Computed values

compound & space group & system & theory & result & lab value \\
\hline
bcc Mo & - & - & r²SCAN & electronic DOS in a window of about ±0.2 eV centered on the Fermi energy 0.560 states/eV per atom; mean carrier speed at the Fermi energy 8.274 10⁵ m/s; isotropic shear modulus μ (Hill approximation) 122.5 GPa; VRH Young's modulus 319.8 GPa; elastic stiffness coefficient c$_{11}$ 488.2 GPa; elastic stiffness coefficient c$_{12}$ 165.3 GPa & shear modulus = 125.6 GPa (bcc, polycrystal, 298 K), Young's modulus = 343 GPa (bcc), C11 = 440.8 GPa (bcc, single crystal, 298 K), C12 = 163 GPa (body-centered cubic, quoted earlier experiment) \\
orthorhombic Pb$_2$SnSeTe$_2$ & Imm2, No. 44 & biaxially strained by -0.8% in the (010) plane & r²SCAN & calculated band gap E$_g$ 0.38 eV & - \\